At the DFT-LDA level, InGaAs2 [R-3m] shows a DOS within ~0.2 eV of EF of 0.523 states/eV per atom.
At the PBE+D3 level, GaAlIn₂O₆ [No. 146] (-2% (0001) biaxial strain) shows a computed direct gap Eg,dir of 2.106 eV.
According to DFT (r2SCAN), CuLiCl₂ [No. 166] has a directionally averaged hole effective mass (harmonic mean) of 2.038 m0.
According to DFT-LDA, ZrHf₂SiO₈ [No. 8] (remark: doubtful: it includes the strain energy of another functional's geometry) has an enthalpy of formation of -3.49 eV/atom.
According to DFT (PBE), Bi₂YO₄Cl [No. 123] has a computed direct gap Eg,dir of 1.661 eV.
According to DFT (PBE), rhombohedral KAsF6 [R-3] has an a of 7.597 Å, a c of 7.402 Å, a crystal density of 3.070 g cm⁻³, an average distance from each atom to its closest neighbor of 1.924 Å, a d_min(F–first shell) of 1.776 Å and a maximum distance from F to its first-shell neighbors of 1.776 Å. When KAsF6 (R-3) is measured, a = 7.39 Å (single crystal, single-crystal XRD).
At the GFN1-xTB (tight binding) level, Ga5P4Sb [I-4] shows an average volume per atom of 23.5 Å³ per atom.
At the DFT (PBEsol) level, HfCs₂Cl₃I₃ [No. 160] shows an enthalpy of formation of -1.78 eV/atom.
According to DFT (PBE), delta-MoN [No. 186] (+2% (0001) biaxial strain) has an average volume per atom of 10.4 Å³ per atom. Measurements on unstrained MoN (P63mc) find a volume of 10.01 Å³/atom (diffraction).
According to DFT (r2SCAN), La4TeS3O4 [Cm] has a computed direct gap Eg,dir of 1.985 eV.
At the DFT (PBEsol) level, Al₂Ga₂N₃Sb [No. 6] shows a DOS within ~0.2 eV of EF of 0.239 states/eV per atom.
At the DFT (PBEsol) level, TiMoAlC [P-3m1] (at 6 GPa) shows an a of 2.984 Å, a c of 13.32 Å, a crystal density of 5.907 g cm⁻³, an average distance from each atom to its closest neighbor of 2.242 Å, a d_min(Ti–first shell) of 2.070 Å and a maximum distance from Ti to its first-shell neighbors of 2.070 Å.
According to DFT (PBEsol), Mn₂ScYO₆ [No. 164] has a DOS within ~0.2 eV of EF of 0.135 states/eV per atom and a maximum site-projected spin moment of 3.529 μ_B.
According to DFT (r2SCAN), AsTe [P63/mmc] (started as NiAs type) has a crystal density of 6.500 g cm⁻³, an average distance from each atom to its closest neighbor of 2.970 Å, an a of 3.997 Å, a c of 7.477 Å and a smallest separation between any tellurium atom and another atom of 2.970 Å.
At the CHGNet 0.3.0 (machine-learned potential) level, Ta3SiC4 [P-43m] (+2% uniaxial strain along [001]) shows an average volume per atom of 13.3 Å³ per atom.
According to DFT (PBEsol), wurtzite InP (+1.2% axial strain in the [0001] direction) has an average transverse strain of -0.264 %.
According to DFT (PBEsol), Pt₃GeSi [No. 63] (remark: doubtful: it includes the strain energy of another functional's geometry) has an enthalpy of formation of -0.56 eV/atom.
At the hybrid DFT (HSE06) level, an ultrathin sheet of BiCl₃ shows an E_vac − E_VBM of 8.53 eV.
At the rev-vdW-DF2 level, B₁₂GeC₂ [No. 8] (remark: doubtful) shows a me* of 0.44 m0.
At the r²SCAN+rVV10 level, GeBiGa3Te7 [P3m1] (+1.5% biaxial strain in the (0001) plane) shows a computed VBM–CBM gap of 0.00 eV.
According to DFT (PBEsol), WSi₃O₈ [No. 5] has a computed direct gap Eg,dir of 1.379 eV.
According to revPBE, Bi₂Rb [No. 227] (-1% (001) biaxial strain) (remark: doubtful: the k-mesh, or the interpolation on it, may be too coarse) has a DOS within ~0.2 eV of EF of 0.662 states/eV per atom.
At the DFT (PBE) level, Sc5InN6 [P-3m1] shows a computed VBM–CBM gap of 0.35 eV.
At the DFT (PBEsol) level, AlGaBN₃ [No. 156] (10 GPa) shows a softest optical mode frequency at q = 0 (negative if unstable) of 133.5 cm⁻¹.